First-principles data

crystal, symmetry, system, method, remark, result, observed
titanium tin sulfide (TiSnS4), -, "2D slab, in-plane strain: +2%, biaxial", PBE, -, average nearest-neighbor distance ⟨d_NN⟩ 2.500 Å; out-of-plane distance between the outermost atoms 2.842 Å; shortest Sn nearest-neighbour distance 2.565 Å; longest Sn–X distance (X = first-shell neighbor) 2.649 Å, -
ordered Mg0.8Cd0.2O, "Immm, No. 71", -, LDA, -, theoretical smallest valence-to-conduction band gap at the same k-point 2.991 eV, -
ordered In0.75Ga0.25Se0.75S0.25, -, "2D slab, in-plane strain: +0.75%, biaxial", LDA, doubtful, hole effective mass (harmonic mean over directions) 2.869 mₑ, -
TiSi2O6, C222, -1.5% biaxial strain in the (100) plane, RPBE+U, -, m_e* 3.04 mₑ, -
iridium(IV) selenide, "P-3m1, No. 164", -1.2% (0001) biaxial strain, PBE+D3(BJ), -, theoretical band gap 0.00 eV, "unstrained IrSe2 (Pnma): band gap 1.0 eV (powder, 300 K, optical absorption)"
C15 ZrZn2, -, -, PBEsol, without LO-TO splitting, highest optical phonon frequency at Γ 276 cm^-1, -
NiWMo2 intermetallic, "Cmm2, No. 35", [100] axis strained uniaxially by +1.6%, r²SCAN, -, theoretical band gap 0.00 eV, -
ordered Hf0.25Zr0.5Ti0.25Si, "Pm, No. 6", +3% (001) biaxial strain, PBE, -, density of states within about 0.2 eV of the Fermi energy 0.291 states/eV per atom; E_strain 23.63 meV/atom; mean biaxial stress (tension positive) 7.253 GPa, -